Simulation summary

When ZrTa2Si6 [C222, #21] (-2.4% biaxial strain in the (010) plane) is calculated with SevenNet-l3i5 (machine-learned potential), the volume is 14.9 Å³ per atom. When BaSrHf2O6 [Pmm2] is calculated with MACE-MPA-0 (machine-learned potential), the volume is 14.5 Å³ per atom. We ran rev-vdW-DF2 on SCl (sulfur monochloride) [Aea2, #41] and found that its volume is 26.2 Å³ per atom. We ran PET-OMat-S+D3(BJ) (machine-learned potential) on WCl2Br2 [Cm, #8] (at 3 GPa) and found that its volume is 22.6 Å³ per atom. When Au (gold) is calculated with DFT-PBEsol, the volume is 17.0 Å³ per atom. Experiment gives Au (Fm-3m) a volume of 16.88 Å³/atom (293 K, diffraction). We ran DFT-PBE on Mg3Bi [Pm-3m] and found that its volume is 24.5 Å³ per atom. We ran PET-MAD-S 1.6+D3(BJ) (machine-learned potential) on In3Ga2AlP6 [P3m1, #156] (-1.2% biaxial strain in the (0001) plane) and found that its volume is 22.3 Å³ per atom. When rock salt lanthanum nitride (+1.2% uniaxial strain along [001]) is calculated with DFT (LDA), the volume is 17.9 Å³ per atom. In the lab, unstrained LaN (Fm-3m) shows a volume of 18.30 Å³/atom (diffraction). We ran DFT-PBEsol on clausthalite (lead selenide) (-0.5% biaxial strain in the (111) plane) and found that its volume is 28.3 Å³ per atom. In the lab, unstrained PbSe (Fm-3m) shows a volume of 28.45 Å³/atom (120 K, diffraction). We ran DFT-PBEsol on VNbC2 [P-6m2, #187] and found that its volume is 9.9 Å³ per atom. We ran PBE+D3(BJ) on BiSbS3 [R3m] (-3% uniaxial strain along [1-100]) and found that its volume is 24.2 Å³ per atom. We ran DFT-PBEsol on Sr3HfTiO7 [I4mm] (-1.5% uniaxial strain along [001]) and found that its volume is 13.6 Å³ per atom. We ran DFT-PBEsol on Ta2NbN3 [P-62m, #189] and found that its volume is 10.7 Å³ per atom. When TiTaSi4 [F222] (+1.5% uniaxial strain along [100]) is calculated with PET-OMat-S (machine-learned potential), the volume is 14.6 Å³ per atom. When IrCo2Cu2Al10 [P4mm, #99] (+2% biaxial strain in the (001) plane) is calculated with PET-OMAD-S (machine-learned potential), the volume is 16.0 Å³ per atom. When WMo3S8 [Pmm2, #25] (+1% biaxial strain in the (010) plane) is calculated with PBE+D3(BJ), the volume is 17.6 Å³ per atom. When Pt6GeSi2 [P31m, #157] (at 2 GPa) is calculated with PET-MAD-S 1.6 (machine-learned potential), the volume is 15.0 Å³ per atom. When rhombohedral BTO is calculated with PBEsol+U (remark: doubtful), the volume is 12.8 Å³ per atom. Experimentally, it has a volume of 12.84 Å³/atom (diffraction). We ran DFT-PBEsol on Cd8S3Te5 [P3m1] (+2% uniaxial strain along [0001]) and found that its volume is 30.7 Å³ per atom. We ran DFT-PBEsol on WAu [Pm-3m, #221] and found that its volume is 16.4 Å³ per atom. We ran PBE+U on LiCrGe2O6 [C2/c, #15] and found that its volume is 11.6 Å³ per atom. As measured, LiCrGe2O6 (P21/c) has a volume of 10.79 Å³/atom (295 K, diffraction). When NdW2Fe10 [Immm, #71] is calculated with DFT-PBE, the volume is 13.6 Å³ per atom. When W4CoNi [R-3m, #166] (at 6 GPa) is calculated with DFT-PBEsol, the volume is 15.1 Å³ per atom. When LiZrPt2 [Fm-3m] is calculated with PW91, the volume is 16.6 Å³ per atom. When Ge2Si3C5 [R3m, #160] is calculated with DFT-PBE, the volume is 11.2 Å³ per atom. When W3MoSe8 [Imm2, #44] (-3% uniaxial strain along [001]) is calculated with rVV10, the volume is 21.0 Å³ per atom. When BiTaO4 [Cmmm] (started as P2/m) is calculated with MACE-MPA-0 (machine-learned potential), the volume is 14.6 Å³ per atom. Measurements on BiTaO4 (Pnna) find a volume of 13.72 Å³/atom (diffraction). When In6GaAs7 [R3m, #160] is calculated with SevenNet-0 (machine-learned potential), the volume is 28.8 Å³ per atom. We ran DFT (LDA) on SnSi [P21] and found that its volume is 22.8 Å³ per atom. We ran DFT-PBEsol on HfMo5CN5 [P3m1, #156] (-4.5% biaxial strain in the (11-20) plane) and found that its volume is 9.6 Å³ per atom. When YNi2B2C (yttrium nickel borocarbide) [I4/mmm, #139] is calculated with MACE-MPA-0 (machine-learned potential), the volume is 10.8 Å³ per atom. When SrSbP [P4/nmm, #129] is calculated with DFT-r2SCAN, the volume is 29.1 Å³ per atom.